{"formula": "TiNb₂CN₂", "sg": "I4mm", "xc": "MACE-MPA-0 (machine-learned potential)", "shear modulus (Hill average) [GPa]": 141.5, "Young's modulus (Hill average) [GPa]": 364.7, "elastic constant C11 [GPa]": 504.0, "elastic constant C12 [GPa]": 277.6, "elastic constant C13 [GPa]": 149.0, "elastic constant C33 [GPa]": 461.4}
{"formula": "ordered Cd₀.₅Zn₀.₅O", "sg": "Cmmm", "xc": "PBE", "shear modulus (Hill average) [GPa]": 23.27, "Young's modulus (Hill average) [GPa]": 64.81, "Poisson's ratio (Hill average)": 0.393, "longitudinal speed of sound in a polycrystal [km/s]": 4.806, "transverse speed of sound in a polycrystal [km/s]": 2.021, "elastic Debye temperature [K]": 274.2}
{"formula": "Ba₂TiSnO₆", "sg": "P4/mmm", "case": "on the lattice of Sr2TiSnO6", "xc": "MACE-MPA-0 (machine-learned potential)", "shear modulus (Hill average) [GPa]": 112.6, "Young's modulus (Hill average) [GPa]": 284.5, "elastic constant C11 [GPa]": 348.0, "elastic constant C12 [GPa]": 122.1, "elastic constant C13 [GPa]": 124.6, "elastic constant C33 [GPa]": 363.8}
{"formula": "Mg₄SnN₄", "sg": "P-43m", "xc": "PET-MAD-S 1.6 (machine-learned potential)", "shear modulus (Hill average) [GPa]": 89.75, "Young's modulus (Hill average) [GPa]": 214.2, "elastic constant C11 [GPa]": 235.2, "elastic constant C12 [GPa]": 56.82, "elastic constant C44 [GPa]": 90.14, "Poisson's ratio (Hill average)": 0.193}
{"formula": "MnZn3", "sg": "Pm-3m", "xc": "PBEsol", "remark": "not the ground state; doubtful: differences from other cells or methods may come from unequal k-meshes, smearings or other settings", "shear modulus (Hill average) [GPa]": 59.86, "Young's modulus (Hill average) [GPa]": 150.4, "elastic constant C11 [GPa]": 154.1, "elastic constant C12 [GPa]": 77.57, "elastic constant C44 [GPa]": 80.83}
{"formula": "InAl3Sb4", "sg": "P-4m2", "case": "on the lattice of GaAl3Sb4", "xc": "LDA", "shear modulus (Hill average) [GPa]": 27.40, "Young's modulus (Hill average) [GPa]": 72.24, "elastic constant C11 [GPa]": 109.2, "elastic constant C12 [GPa]": 36.04, "elastic constant C13 [GPa]": 53.97}
{"formula": "Janus SnSSe", "sg": "P3m1", "xc": "optB88-vdW", "shear modulus (Hill average) [GPa]": 19.14, "Young's modulus (Hill average) [GPa]": 48.38, "elastic constant C11 [GPa]": 102.6, "elastic constant C12 [GPa]": 29.07, "elastic constant C13 [GPa]": 17.76}
{"formula": "NbPb2", "sg": "P6222", "xc": "PET-MAD-S 1.6 (machine-learned potential)", "shear modulus (Hill average) [GPa]": 47.78, "Young's modulus (Hill average) [GPa]": 122.2, "elastic constant C11 [GPa]": 149.4, "elastic constant C12 [GPa]": 44.82, "elastic constant C13 [GPa]": 66.12, "elastic constant C33 [GPa]": 183.9}
{"formula": "Hf₄CN₃", "sg": "Pm-3m", "xc": "MACE-MPA-0 (machine-learned potential)", "shear modulus (Hill average) [GPa]": 175.4, "Young's modulus (Hill average) [GPa]": 441.1, "elastic constant C11 [GPa]": 588.4, "elastic constant C12 [GPa]": 159.7, "elastic constant C44 [GPa]": 153.4, "Poisson's ratio (Hill average)": 0.257}
{"formula": "TaB₂", "sg": "P6₃/mmc", "xc": "SevenNet-0 (machine-learned potential)", "shear modulus (Hill average) [GPa]": 128.1, "Young's modulus (Hill average) [GPa]": 335.7, "elastic constant C11 [GPa]": 478.3, "elastic constant C12 [GPa]": 180.5, "elastic constant C13 [GPa]": 192.7, "elastic constant C33 [GPa]": 580.0, "experiment": "TaB2 (P6/mmm): shear modulus = 228 GPa (powder), Young's modulus = 551 GPa (powder)"}
{"formula": "Li₄PbSe₂I₂", "sg": "P4/mmm", "xc": "PET-MAD-S 1.6 (machine-learned potential)", "shear modulus (Hill average) [GPa]": 12.12, "Young's modulus (Hill average) [GPa]": 31.21, "elastic constant C11 [GPa]": 41.73, "elastic constant C12 [GPa]": 22.29, "elastic constant C13 [GPa]": 15.71, "elastic constant C33 [GPa]": 33.39}
{"formula": "MnFe₃Ni₁₂", "sg": "P4/mmm", "xc": "SevenNet-0 (machine-learned potential)", "shear modulus (Hill average) [GPa]": 56.86, "Young's modulus (Hill average) [GPa]": 154.0, "elastic constant C11 [GPa]": 225.0, "elastic constant C12 [GPa]": 151.7, "elastic constant C13 [GPa]": 152.3, "elastic constant C33 [GPa]": 222.5}
{"formula": "Ca2SiO4", "sg": "P21/c", "xc": "MACE-MPA-0 (machine-learned potential)", "shear modulus (Hill average) [GPa]": 42.24, "Young's modulus (Hill average) [GPa]": 108.9, "Poisson's ratio (Hill average)": 0.289, "longitudinal speed of sound in a polycrystal [km/s]": 6.984, "transverse speed of sound in a polycrystal [km/s]": 3.804, "elastic Debye temperature [K]": 524.2, "experiment": "Ca2SiO4 (phase not stated): Young's modulus = 140 GPa"}
{"formula": "ScNbO4", "sg": "P21/c", "xc": "MACE-MPA-0 (machine-learned potential)", "shear modulus (Hill average) [GPa]": 92.36, "Young's modulus (Hill average) [GPa]": 239.7, "Poisson's ratio (Hill average)": 0.297, "longitudinal speed of sound in a polycrystal [km/s]": 8.037, "transverse speed of sound in a polycrystal [km/s]": 4.315, "elastic Debye temperature [K]": 640.0}
{"formula": "ThPdSn", "sg": "F-43m", "xc": "SevenNet-l3i5 (machine-learned potential)", "shear modulus (Hill average) [GPa]": 26.09, "Young's modulus (Hill average) [GPa]": 71.41, "elastic constant C11 [GPa]": 137.0, "elastic constant C12 [GPa]": 67.03, "elastic constant C44 [GPa]": 21.42, "Poisson's ratio (Hill average)": 0.368}
{"formula": "ordered GaP₀.₅Sb₀.₅", "sg": "P-4m2", "case": "on the lattice of Ga2AsSb", "xc": "PET-OMAD-S (machine-learned potential)", "shear modulus (Hill average) [GPa]": 33.35, "Young's modulus (Hill average) [GPa]": 80.05, "elastic constant C11 [GPa]": 95.61, "elastic constant C12 [GPa]": 9.66, "elastic constant C13 [GPa]": 28.02, "elastic constant C33 [GPa]": 77.88}